| compound | space group | system | theory | remark | result | experiment |
|---|---|---|---|---|---|---|
| Ga2Sb2TeS3Se2 | P1 | - | HISS | doubtful | electron effective mass 0.37 m_e | - |
| Ba2AuCu | P4/mmm | - | PET-MAD-S 1.6 (machine-learned potential) | without LO-TO splitting | top zone-centre optical mode 115 cm⁻¹ | - |
| Ge4Sn2S4TeSe | Cm | (001)-plane biaxial strain: -0.5% | r2SCAN meta-GGA | doubtful: it relaxed to a cell whose proportions differ from the given one's by over 8% | average volume per atom 24.3 Å³ per atom | - |
| Cu2ZnSnO4 | C2/m | - | rigid-ion Morse (force field) | - | average volume per atom 12.2 Å³ per atom | - |
| InGa3PSb3 | R3m | - | DFT (PBEsol) | - | average volume per atom 27.7 Å³ per atom | - |
| Bi2VSbO8 | I-4 | - | N12 | doubtful: it includes the strain energy of another functional's geometry | E_form -1.63 eV atom⁻¹ | - |
| CdHg2Zn2Se5 | Imm2 | - | PET-OMAD-S (machine-learned potential) | - | K0 55 GPa | - |
| ZrPt4Sn | F-43m | - | DFT-LDA | - | K0 227 GPa | - |
| NbSe | P-6m2 | - | r2SCAN meta-GGA | - | average volume per atom 17.9 Å³ per atom | - |
| SnSi3 | P-4m2 | at 1 GPa | HSE12 | - | theoretical direct band gap 1.232 eV | - |
| CdHg4SSe4 | Imm2 | - | PET-OMAD-S (machine-learned potential) | - | E_form -0.27 eV atom⁻¹ | - |
| LiHg2TlSe2S2 | C2 | - | HSE06 hybrid DFT | - | E_form -0.50 eV atom⁻¹ | - |
| Cs3BO3 | P6_3/m | - | TASK | - | electron effective mass 1.38 m_e | - |
| Ti4Pt4Ge3Si | Pmm2 | - | HSE06 hybrid DFT | - | theoretical direct band gap 1.671 eV | - |
| SnGe2SiO8 | Cmmm | - | HSE06 hybrid DFT | - | theoretical band gap 3.85 eV | - |
| orthorhombic tridymite (SiO2) | C2221 | at 3 GPa | Vashishta (force field) | - | average volume per atom 12.8 Å³ per atom | SiO2 (C2221) at ambient pressure: volume = 15.08 Å³/atom (diffraction) |